## Heusler FeCo₂Ge
TM results
remark: doubtful: it includes the strain energy of another functional's geometry
formation enthalpy: -0.30 eV per atom
experimental value: formation enthalpy -46 kJ/mol (give or take 0.022, at 298 K, by direct synthesis calorimetry)

## orthorhombic lanthanum tantalate
GGA-PBEsol results
formation enthalpy: -3.31 eV per atom

## Y4CdAuZn2 (space group Pmm2), 1 + 1 superlattice
r²SCAN results
formation enthalpy: -0.54 eV per atom

## HgInGaS4 (space group I-4), 1 + 1 superlattice
LAK results
remark: doubtful: it includes the strain energy of another functional's geometry
formation enthalpy: -0.67 eV per atom

## LaNiSiN (space group P4/nmm)
LDA results
remark: doubtful: it includes the strain energy of another functional's geometry
formation enthalpy: -1.28 eV per atom

## AlInSe2 (space group P4/mmm), 1 + 1 superlattice
MS-B86bl results
formation enthalpy: -0.29 eV per atom

## SrNiCuAu (space group No. 7), 2:2 superlattice
r²SCAN results
formation enthalpy: -0.22 eV per atom

## HgGeBiSb (space group I212121), 1 + 1 superlattice
TPSS results
remark: doubtful: it includes the strain energy of another functional's geometry
formation enthalpy: 0.17 eV per atom

## TiRhNi₄ (space group No. 216)
PET-OMat-S (machine-learned potential) results
formation enthalpy: -0.28 eV per atom

## Ti2Cu3 (space group P4/nmm)
GGA-PBEsol results
formation enthalpy: -0.13 eV per atom
experimental value: formation enthalpy -46.8 kJ/mol (calorimetry)

## MgCd₂Ga (space group No. 63)
GGA-PBEsol results
formation enthalpy: -0.04 eV per atom

## V₂Ru₄ZnSi (space group No. 129), 2:2 superlattice
AM05 results
remark: doubtful: it includes the strain energy of another functional's geometry
formation enthalpy: -0.48 eV per atom